At the PBE level, NaLiNb2O6 [R3] shows a cell volume per atom of 11.8 Å³/atom.
Measurements on unstrained BaGa2H2 (P-3m1) find a volume of 17.40 Å³/atom (diffraction). According to vdW-DF-cx, BaGa2H2 [P-3m1, #164] (-3% uniaxial strain along [0001]) has a cell volume per atom of 16.7 Å³/atom.
Measurements on Si3N4 (P63/m) find a volume of 10.39 Å³/atom (150 K, diffraction). According to PBE, gamma-Si3N4 [Fd-3m] has a cell volume per atom of 8.4 Å³/atom.
According to MACE-MPA-0 (machine-learned potential), Li2AgAl3O6 [C2/m, #12] (-1.6% biaxial strain in the (001) plane) has a cell volume per atom of 9.3 Å³/atom.
At the r2SCAN level, Zr2CN [P4/mmm, #123] shows a cell volume per atom of 12.6 Å³/atom.
According to PET-OMAD-S (machine-learned potential), Nb2CSi [Pmmn, #59] has a cell volume per atom of 13.9 Å³/atom.
At the PBE+D3(BJ) level, GaAlP2 [P3m1, #156] shows a cell volume per atom of 20.2 Å³/atom.
At the LAK level, Ta2NbN3 [P-6, #174] shows a cell volume per atom of 11.7 Å³/atom.